DFT results

As measured, Al2Se3 (Cc) has a formation enthalpy of -566.9 kJ/mol (monoclinic, 298.15 K). Calculations on aluminum selenide (Al2Se3) in Cc, monoclinic with r2SCAN+rVV10 yield a heat of formation of -1.0 eV per atom.
As measured, MgZnO2 (alloy, P63mc) has a band gap of 4.5 eV (film). With DFT-PBEsol, we obtain for MgZnO2 in R3m, rhombohedral (+2% (0001) biaxial strain) a computed smallest direct gap of 1.552 eV.
With DFT-r2SCAN, we obtain for CsLi2RhCl6 in R-3, rhombohedral a heat of formation of -1.7 eV per atom.
Calculations on InAl4As2Sb3 in Cm, monoclinic with DFT-PBEsol yield a heat of formation of -0.2 eV per atom.
With optB86b-vdW, we obtain for WReS3Te in P3m1, trigonal (shear strain of +1.12% between the [0001] and [1-100] directions) a density of states within about 0.2 eV of the Fermi energy of 0.360 states/eV per atom, a strain energy Es of 0.105 meV atom⁻¹ and a tangential stress of 0.151 GPa.
With rev-vdW-DF2, we obtain for Bi2InTeSe3Cl in Cm, monoclinic (remark: doubtful: it includes the strain energy of another functional's geometry) a heat of formation of -0.5 eV per atom.
Calculations on NbFeNiGa in I-4m2, tetragonal with DFT-r2SCAN yield an atomic volume of 13 Å³ per atom.
Calculations on Sr3STe2 in I4/mmm with DFT-HSE06 yield an atomic volume of 34 Å³ per atom.